Computed values

mBJ run on Cd2Zn5O7 [R3m] finished: computed band gap = 1.63 eV
HSE03 run on molybdic anhydride, atomically thin sheet, +1% uniaxial strain in its plane, at right angles to a shortest lattice vector, other dimensions held finished: computed band gap = 3.09 eV
GGA-PBE run on barium indium niobate [P4/mmm] finished: computed band gap = 0.29 eV
PBE+rVV10L run on In3GaAs4 [P3m1] finished: computed band gap = 0.00 eV; vs measured: In3GaAs4 (alloy, F-43m): band gap 0.57 eV (13 K, photoluminescence)
PBE+D3 run on zinc silicon nitride [R3m], at 9 GPa finished: computed band gap = 0.95 eV
PBE0 run on KScHf2O6 [P4/mmm] finished: computed band gap = 4.03 eV
GGA-PBE run on MgZnSSe [R3m] finished: computed band gap = 1.84 eV
HSE06@PBE run on Zn4SeTe3 [Pm] finished: computed band gap = 1.72 eV
r²SCAN run on PbCdS2 [Pmn21], on the lattice of PbCdSe2 finished: computed band gap = 1.56 eV
rev-vdW-DF2 run on hexagonal InGaO3 [P63/mmc] finished: computed band gap = 1.49 eV; vs measured: InGaO3 (β-Ga2O3 type, C2/m): band gap 3.3 eV (approximate)
HSEsol run on cubic perovskite barium ruthenium trioxide [Pm-3m], at 2 GPa finished: computed band gap = 0.00 eV
DFT-LDA run on tetraiodogermane [P-43m], on the lattice of SnI4 finished: computed band gap = 0.86 eV